DFT results

compound & symmetry & case & measured & method & remark & result \\
\hline
wurtzite gallium nitride & - & ε_biax = -1.5% in the (11-20) plane & unstrained GaN (P63mc): volume = 11.52 Å³/atom (diffraction) & Tersoff (force field) & - & volume 11.2 Å³ per atom \\
ordered Hf0.5Zr0.5O2 & P2_1/c & - & - & DFT (PBEsol) & - & density 7.333 g/cm³; mean distance to the nearest neighbour 2.085 Å; lattice constant a 5.816 Å; lattice constant b 4.841 Å; lattice constant c 5.816 Å; β of the conventional cell 112.6 ° \\
BST50 & P4/mmm & ε_biax = -1.2% in the (100) plane & - & CHGNet 0.3.0 (machine-learned potential) & - & volume 12.5 Å³ per atom \\
Co2PdFe intermetallic & P2_1/m & - & - & DFT (PBEsol) & - & shortest distance from Fe to its first shell of neighbours 2.429 Å; longest distance from Fe to its first shell of neighbours 2.672 Å \\
RhAl2Ni intermetallic & P3m1 & - & - & DFT (PBE) & - & calculated band gap 0.00 eV \\
4H-silicon carbide & - & ε_biax = +3.6% in the (0001) plane & - & GFN1-xTB (tight binding) & - & energy relative to the unstrained cell 41.88 meV/atom; mean in-plane stress, positive in tension 15.51 GPa \\
niobium tungsten rhenium sulfide (NbWReS6) & - & nanosheet & - & HSE06@PBE & - & electron affinity 4.14 eV \\
lithium cobalt hafnium oxide (LiCoHfO4) & Imma & - & - & PBE+U & - & formation energy -2.64 eV per atom \\
NbCu & R-3m & - & - & LDA (VWN) & - & calculated band gap 0.00 eV \\
vanadium tungsten molybdenum sulfide (V2WMoS8) & P-6m2 & ε_biax = -1% in the (0001) plane & - & PBE+D3(BJ) & - & density of states within about 0.4 eV of the Fermi level 0.306 states/eV per atom; spin polarisation near the Fermi level -16.15 %; largest spin moment on one atom 0.658 μB; energy relative to the unstrained cell 3.008 meV/atom; mean in-plane stress, positive in tension -2.682 GPa \\
titanium niobium oxide (TiNbO4) & Cmmm & - & - & CHGNet 0.3.0 (machine-learned potential) & - & volume 11.5 Å³ per atom \\
cobalt iron silicide (Co3FeSi4) & R3 & - & - & DFT (PBEsol) & - & volume 10.6 Å³ per atom \\
ordered GaP0.4As0.6 & R3m & ε_biax = -1.5% in the (0001) plane & - & GFN1-xTB (tight binding) & - & energy relative to the unstrained cell 4.489 meV/atom; mean in-plane stress, positive in tension -2.116 GPa \\
ordered Zr0.25Ti0.75N & Cmmm & +1.6% biaxial strain parallel to (001), zero out-of-plane strain & - & DFT (PBE) & - & calculated band gap 0.00 eV \\
hexagonal lanthanum oxysulfide & - & ε_biax = +2.4% in the (10-10) plane & - & DFT (PBEsol) & doubtful & mean electron effective mass 0.99 electron masses \\
niobium vanadium oxide (NbVO5) & Cm & ε_biax = -1.2% in the (010) plane & - & MACE-MPA-0 (machine-learned potential) & - & energy relative to the unstrained cell 2.437 meV/atom; mean in-plane stress, positive in tension -2.438 GPa \\
Ga6TeSe2S3 & - & sheet, -0.8% uniaxial strain along a shortest lattice vector & - & r2SCAN+D3(BJ) & doubtful & ionization potential 6.28 eV \\
VMoSe3S & P3m1 & at 1 GPa & - & PBE+D3(BJ) & - & net magnetic moment 0.14 μB per atom \\
antimony telluride & - & nanosheet, ε_biax = +1% in plane & - & hybrid DFT (HSE06) & - & electron affinity 4.46 eV \\
rock-salt scandium nitride & Fm-3m & - & band gap = 0.9 eV & SCAN & - & calculated band gap 0.33 eV \\
cobalt copper telluride (CoCuTe4) & P2_1/c & - & - & PET-OMAD-S (machine-learned potential) & - & volume 21.6 Å³ per atom \\
SnSi3O8 & C2 & +3% uniaxial strain along [010], other dimensions held & - & rigid-ion Morse (force field) & - & energy relative to the unstrained cell 1.081 meV/atom; uniaxial stress, positive in tension 0.763 GPa \\
L12 Ni3Pt & - & - & - & DFT (PBEsol) & - & density of states within about 0.2 eV of the Fermi level 1.627 states/eV per atom; spin polarisation near the Fermi level -64.31 %; shear modulus (Hill average) 102.5 GPa; Young's modulus (Hill average) 268.6 GPa; elastic constant C11 320.2 GPa; elastic constant C12 194.7 GPa \\
Ga6PAs5 & P3m1 & - & - & DFT (PBEsol) & - & volume 22.2 Å³ per atom \\